- BiMgK (P4/nmm): GW (G0W0@LDA) theoretical band gap E_g 0.75 eV; vs experimental value: band gap 0.02 eV (single crystal, 5.2 K, scanning tunnelling spectroscopy)
- WMoN2 (P-6m2): DFT-LDA theoretical band gap E_g 0.00 eV
- macedonite (lead titanium oxide), under biaxial strain of +1.6% in the (001) plane: GW (G0W0@PBE) theoretical band gap E_g 3.39 eV
- aluminum (Fm-3m), +1% (110) biaxial strain, out-of-plane dimension fixed: DFT (PBEsol) theoretical band gap E_g 0.00 eV; vs experimental value: unstrained Al (Fm-3m): band gap 0 eV (a metal, no gap)
- cubic perovskite HgCsF3, at a pressure of 5 GPa: DFT (PBEsol) theoretical band gap E_g 0.36 eV
- rhombohedral BaTiO3 (R3m), +1.5% biaxial strain in the (0001) plane, other dimensions held: DFT (PBE) theoretical band gap E_g 2.49 eV; vs experimental value: unstrained BaTiO3 (tetragonal, P4mm): band gap 3.3 eV
- B3N2As (I-4m2), -0.8% biaxial strain in the (001) plane: DFT (PBE) theoretical band gap E_g 0.64 eV
- Nb2W (P-3m1), lattice parameters set to WMo2 values: BLYP theoretical band gap E_g 0.00 eV
- sphalerite zinc(II) selenide, -1% axial strain in the [111] direction: LDA+SOC theoretical band gap E_g 0.98 eV; vs experimental value: unstrained ZnSe (F-43m): band gap 2.7 eV (bulk)
- AgCu3Br4 (Pm-3m): LDA+SOC theoretical band gap E_g 0.00 eV
- B32 GaLi, under biaxial strain of -1% in the (001) plane: vdW-DF2 theoretical band gap E_g 0.00 eV
- rock-salt barium sulphide, under biaxial strain of -2.4% in the (110) plane: GW (G0W0@PBE) theoretical band gap E_g 3.26 eV; vs experimental value: unstrained BaS (rock salt, Fm-3m): band gap 3.8 eV (indirect)
- GaSc2YN4 (Cmmm), lattice parameters set to YSc2InN4 values: PBE0 theoretical band gap E_g 2.32 eV
- Al2GaN3 (I-4m2): HSE06@PBE theoretical band gap E_g 4.53 eV; vs experimental value: Al2GaN3 (alloy, P63mc): band gap 4.87 eV (film, optical transmittance and reflectance)
- zirconium monosulfide (P4/nmm): PW91+SOC theoretical band gap E_g 0.00 eV; vs experimental value: ZrS (NaCl type, Fm-3m): band gap 0 eV (a metal, no gap)
- antifluorite Na2Se (Fm-3m), -2% biaxial strain in the (110) plane: HSE06@PBE theoretical band gap E_g 2.97 eV
- zinc-blende ZnS, uniaxial strain ∥ [111]: -2.4%, transverse dimensions constant: HSE06 hybrid DFT theoretical band gap E_g 3.49 eV; vs experimental value: unstrained ZnS (zinc blende, F-43m): band gap 3.68 eV (direct, bulk)
- VTa2NbC4 (P4/mmm): DFT (PBE) theoretical band gap E_g 0.00 eV
- MgCdS2 (P-4m2): PBE0@PBE theoretical band gap E_g 3.86 eV
- MgZn3O4 (P-43m): HSE06@PBE theoretical band gap E_g 3.10 eV; vs experimental value: Mg0.25Zn0.75O (alloy, wurtzite, P63mc): band gap 3.8 eV (film, 300 K, optical absorption)
- LiNO3 (R-3c): HSE06@PBE theoretical band gap E_g 5.21 eV
- rock-salt calcium selenide, +2.25% axial strain in the [001] direction: DFT (PBE) theoretical band gap E_g 2.11 eV; vs experimental value: unstrained CaSe (NaCl structure, Fm-3m): band gap 3.85 eV (2 K, indirect, X-Gamma)
- ordered Zn0.25Cd0.75Se (P-43m): HSE06@PBE theoretical band gap E_g 1.59 eV
- fcc calcium, under +1.5% shear between [001] and [110]: PW91 theoretical band gap E_g 0.00 eV; vs experimental value: unstrained Ca (Fm-3m): band gap 0 eV (a metal, no gap)
- RhMoNbTi (F-43m): DFT (PBE) theoretical band gap E_g 0.00 eV
- silicon carbide (P3m1), under biaxial strain of +0.75% in the (0001) plane: DFT (PBE) theoretical band gap E_g 0.71 eV; vs experimental value: unstrained SiC (phase not stated): band gap 3.2 eV
- IrZrSi3 (I4mm), lattice parameters set to LaIrSi3 values: PW91 theoretical band gap E_g 0.00 eV
- rhombohedral lanthanum aluminum oxide, +1% (0001) biaxial strain, out-of-plane dimension fixed: PBE0@PBE theoretical band gap E_g 6.75 eV; vs experimental value: unstrained LaAlO3 (perovskite, R-3c): band gap 5.6 eV
- ordered HfNiSn0.5Ge0.5 (P-4m2): HSEsol theoretical band gap E_g 0.62 eV
- HfSiC2 (P3m1), -1.6% axial strain in the [1-100] direction: DFT (PBE) theoretical band gap E_g 1.09 eV
- HgLi (Pm-3m), lattice parameters set to LiAg values: DFT (PBEsol) theoretical band gap E_g 0.00 eV
- fluorite CdF2 (Fm-3m), -3% uniaxial strain along [001]: GW (G0W0@PBE) theoretical band gap E_g 5.47 eV; vs experimental value: unstrained CdF2 (Fm-3m): optical gap 8.0 eV (reflection spectroscopy)